{"compound": "rhombohedral Sr4Te3", "space_group": "R-3m, rhombohedral", "system": "[1-100] axis strained uniaxially by -1.6%", "method": "HSE06", "volume per atom [Å³ per atom]": 40.9}
{"compound": "tetragonal CGa2V6", "space_group": "I4/mmm, tetragonal", "system": "-1.5% equibiaxial strain in (100)", "method": "PET-MAD-S 1.6 (machine-learned potential)", "volume per atom [Å³ per atom]": 12.7}
{"compound": "monoclinic Hg2MgS3", "space_group": "Cm, monoclinic", "system": "ordered variant in Imm2", "method": "SevenNet-l3i5 (machine-learned potential)", "volume per atom [Å³ per atom]": 25.8}
{"compound": "tetragonal AlIrLiNb", "space_group": "P4/nmm, tetragonal", "method": "PBEsol", "volume per atom [Å³ per atom]": 14.8}
{"compound": "orthorhombic CoIrSr", "space_group": "Imma, orthorhombic", "method": "r2SCAN", "volume per atom [Å³ per atom]": 18.6}
{"compound": "monoclinic As2BiCa4SbZn2", "space_group": "Cm, monoclinic", "method": "PBEsol", "volume per atom [Å³ per atom]": 25.6}
{"compound": "tetragonal Ge4La2MnNi3", "space_group": "P-4m2, tetragonal", "method": "HSE06", "volume per atom [Å³ per atom]": 17.8}
{"compound": "RuIr6Ni", "space_group": "P4/mmm", "method": "HSE06", "volume per atom [Å³ per atom]": 13.5}
{"compound": "Fe4Ni5", "space_group": "I4/m", "system": "at 10 GPa", "method": "PBEsol", "volume per atom [Å³ per atom]": 10.4}
{"compound": "cubic RuSi", "space_group": "Fm-3m, cubic", "method": "r2SCAN", "volume per atom [Å³ per atom]": 14.3}
{"compound": "cubic CoGe", "space_group": "F-43m, cubic", "method": "PBEsol", "volume per atom [Å³ per atom]": 17.5}
{"compound": "tetragonal As2Ba3OZn", "space_group": "P4/mmm, tetragonal", "system": "pressurized to 1 GPa", "method": "LDA", "volume per atom [Å³ per atom]": 30.4}
{"compound": "Ta11NbCr4", "space_group": "Pm-3m", "system": "+1% uniaxial strain along [111]", "method": "PET-OMat-S (machine-learned potential)", "volume per atom [Å³ per atom]": 16.6}
{"compound": "Na2ScInCl6", "space_group": "R3", "system": "R3 order with 50% unlike pairs", "method": "PBEsol", "volume per atom [Å³ per atom]": 25.5}
{"compound": "Au3Cu", "space_group": "Pmmn", "system": "-1.6% biaxial strain in the (001) plane", "method": "EAM (force field)", "volume per atom [Å³ per atom]": 15.1, "observed": "unstrained Au3Cu (Pm-3m): volume = 15.58 Å³/atom (diffraction)"}
{"compound": "cubic IrTi2", "space_group": "Fd-3m, cubic", "system": "+1.2% equibiaxial strain in (111)", "method": "PBEsol", "volume per atom [Å³ per atom]": 16.2}